* Mn7SiO12 (space group I41/acd): rev-vdW-DF2 calculated E_g 0.15 eV
* antifluorite Li2Te (space group Fm-3m): HSE06+D3 calculated E_g 3.05 eV
* lanthanum calcium oxyborate (space group Cm): B3LYP calculated E_g 6.27 eV
* cesium triborate (space group P212121), at the r²SCAN equilibrium geometry: an optimally tuned hybrid with spin-orbit coupling calculated E_g 9.33 eV [measured: optical gap 7.42 eV (absorption edge)]
* magnesium silicide (space group Fm-3m): vdW-DF2 calculated E_g 0.32 eV [measured: band gap 0.77 eV (cubic)]
* platinum diselenide (space group P-3m1): HSE06+D3 calculated E_g 0.00 eV [measured: PtSe2 (1T, P-3m1): band gap 0.62 eV (film, bilayer, scanning tunneling spectroscopy)]
* 1:2 ordered perovskite barium magnesium tantalate: DFT (PBEsol) calculated E_g 3.35 eV
* MgCr2O4 (space group Fd-3m): DFT-LDA calculated E_g 1.45 eV [measured: MgCr2O4 (Fd-3m): band gap 2.98 eV (nanostructure)]
* antifluorite K2Se (space group Fm-3m), on the r2SCAN+rVV10 structure: r2SCANh calculated E_g 3.11 eV
* Ruddlesden-Popper strontium orthotitanate: HSE06 hybrid DFT calculated E_g 3.56 eV [measured: optical gap 3.46 eV (from a Tauc plot for an indirect gap, at an unstated temperature, by diffuse reflectance, on a powder)]
* gallium arsenide: HSEsol calculated E_g 1.42 eV [measured: band gap 1.43 eV (bulk)]
* Be4Si2O7(OH)2 (space group Cmc21): HSE06+D3 calculated E_g 8.02 eV